Calculated properties

Mg₂HgZn₂S₅ (Cm, monoclinic), neutral Mg vacancy defect (Vac_{Mg}) (site 1 of 2), 30-atom cell, chemical potentials of the pure elements by N12 (remark: doubtful: it includes the strain energy of another functional's geometry) → formation energy 5.36 eV
V₃WB₈ (P6/mmm, hexagonal) by LDA → density of states within about 0.4 eV of the Fermi level 0.443 states/eV per atom
hexagonal YGaO₃ (P6₃cm, hexagonal) by PBE0 → computed widest gap near the Fermi level 5.481 eV, computed gap between filled and empty levels 5.481 eV
Ba2CuSi2O7 (P-421m) by PBEsol+SOC → largest spin moment on one atom 0.606 μB, largest orbital moment on one atom, in size 0.060 μB
SiS₂ (P2₁/c, monoclinic), I incorporated on the S sublattice (I_{S}) (site 2 of 2), sublattice concentration 1/24 by rVV10 → net spin moment of the cell 1 μB, largest spin moment on one atom 0.231 μB
AuCu₂Zn (I4/mmm, tetragonal), (1 0 0) surface plane, film 5.6 angstroms in thickness by r2SCAN+SOC → surface energy 1.39 J/m2
TaW₂Mo (P4mm, tetragonal), (1 1 0) surface plane, film 4.5 angstroms in thickness by SG4 → density of states within about 0.2 eV of the Fermi level 1.195 states/eV per atom
Pt₃AuZn₂ (P4/mmm, tetragonal), (1 1 0) surface plane, film 10.1 angstroms in thickness by r2SCAN+SOC → work function 5.01 eV
Cs₂SnCl₂At₂ (I4/mmm, tetragonal) by HSEsol → electron effective mass 0.29 m_e
w-BN (P6₃mc, hexagonal), Cr incorporated on the B sublattice (Cr_{B}), sublattice concentration 1/24 by LDA → net spin moment of the cell 3 μB, largest spin moment on one atom 2.427 μB
VCu₂, (101)-oriented film, approximately 10 Å thick, {331} in cubic notation by PBEsol → work function 4.60 eV
Ag₂Rh₂Pt₅ (Imm2, orthorhombic) by r2SCAN → bulk modulus 219 GPa
TiV₂Se₆ (C2/m, monoclinic) by HSE06+D3(BJ) (remark: doubtful: the cells may be in different spin or electronic states, so their differences needn't come from the stated change) → magnetic moment 0.26 μB/atom
VMo₄Si₃ (I4/mcm, tetragonal), (1 0 1) surface plane, film 4.3 angstroms in thickness by SevenNet-l3i5 (machine-learned potential) → surface energy 1.89 J/m2
AgAlO₂ (I4̄2d, tetragonal), neutral O self-interstitial (Oᵢ), 32 atoms/cell by HSE06 → computed widest gap near the Fermi level 1.477 eV, computed gap between filled and empty levels 0.985 eV [measured: AgAlO2 (Pna21): optical gap 2.95 eV (at an unstated temperature, on a powder)]
Tl₅BiTe₄ (C2/m, monoclinic) by PET-MAD-S 1.6 (machine-learned potential) → formation energy -0.35 eV/atom
VCr₂Mn₃ (P4/mmm, tetragonal), (1 1 0) surface plane, film 9.9 angstroms in thickness by PBEsol → surface energy 3.24 J/m2
MgIn₈ (I4/mmm, tetragonal), Sn incorporated on the Mg sublattice (Sn_{Mg}), sublattice concentration 1/4 by r2SCAN (remark: doubtful) → substitution energy 0.28 eV
HMnCl₃ (P1̄, triclinic), neutral Cl vacancy defect (Vac_{Cl}) (site 1 of 3), 30-atom cell, chemical potentials of the pure elements by rVV10 (remark: not the ground state) → formation energy 2.26 eV
Al₅GaP₂As₄ (C2, monoclinic) by SevenNet-l3i5 (machine-learned potential) → transverse speed of sound in a polycrystal 2.460 km/s, elastic Debye temperature 314.9 K
Pt₃SSe₃Te₂ (Cm, monoclinic) by SG4 (remark: doubtful: it includes the strain energy of another functional's geometry) → formation energy -0.38 eV/atom
Ta₃Nb₄N₇ (I4/mmm, tetragonal), B incorporated on the N sublattice (B_{N}) (site 4 of 4), dopant: B, 7.14% by HSE06 → density of states within about 0.4 eV of the Fermi level 0.319 states/eV per atom
Nb₄NiInC₂ (P6̄m2, hexagonal), Pt incorporated on the Ni sublattice (Pt_{Ni}), sublattice concentration 1/4 by r2SCAN → lattice constant a 3.144 Å, lattice constant c 13.75 Å, mean distance from the doped site to its 6 nearest neighbours 2.728 Å, change in volume per atom 1.013 %
Ra₂TeF₂ (I4/mmm, tetragonal), Sb incorporated on the Te sublattice (Sb_{Te}), sublattice concentration 1/5 by HSE06 → net spin moment of the cell 1 μB, largest spin moment on one atom 0.610 μB